indium mononitride (InN) / r2SCAN+D3 (remark: without LO-TO splitting) / highest optical phonon frequency at Γ 580 cm-1 [experiment: InN (F-43m): highest zone-centre phonon = 457 cm⁻¹ (film, Raman scattering)]
gallium mononitride (GaN) / DFT-PBEsol (remark: without LO-TO splitting) / highest optical phonon frequency at Γ 678 cm-1 [experiment: highest zone-centre phonon = 692 cm⁻¹ (300 K, inelastic x-ray scattering)]
monoclinic disodium trititanate (Na2Ti3O7) (space group P2_1/m, no. 11) / RPBE (remark: without LO-TO splitting) / highest optical phonon frequency at Γ 853 cm-1
rhombohedral cadmium dichloride (CdCl2) (space group R-3m, no. 166) / SCAN (remark: without LO-TO splitting) / highest optical phonon frequency at Γ 226 cm-1
rutile ruthenium oxide / vdW-DF2 (remark: without LO-TO splitting) / highest optical phonon frequency at Γ 640 cm-1 [experiment: highest zone-centre phonon = 715 cm⁻¹ (rutile, B2g, highest of Raman-active modes only, Raman scattering)]
Sn4As3 (space group R-3m) / DFT-PBE (remark: without LO-TO splitting) / highest optical phonon frequency at Γ 162 cm-1 [experiment: Sn4As3 (R3m): highest zone-centre phonon = 178 cm⁻¹ (single crystal, polarized Raman)]
orthorhombic aluminium tungstate / PET-MAD, harmonic, on a structure that the potential relaxed and DFT didn't (remark: without LO-TO splitting) / highest optical phonon frequency at Γ 1030 cm-1
pyrochlore LHO (space group Fd-3m, no. 227) / BEEF-vdW (remark: without LO-TO splitting) / highest optical phonon frequency at Γ 734 cm-1 [experiment: highest zone-centre phonon = 755 cm⁻¹ (pyrochlore, powder, highest Raman-active mode, F2g, Raman spectroscopy)]
Sc3CrO6 (space group R-3) / AM05 (remark: without LO-TO splitting) / highest optical phonon frequency at Γ 674 cm-1
chalcopyrite zinc tin diphosphide / r2SCANh (remark: without LO-TO splitting) / highest optical phonon frequency at Γ 363 cm-1
rock-salt SrO (space group Fm-3m) / revPBE (remark: without LO-TO splitting) / highest optical phonon frequency at Γ 177 cm-1 [experiment: highest zone-centre phonon = 224.2 cm⁻¹ (TO mode)]
2H-tungsten(IV) selenide / LAK (remark: without LO-TO splitting) / highest optical phonon frequency at Γ 305 cm-1 [experiment: highest zone-centre phonon = 310 cm⁻¹ (resonant Raman scattering)]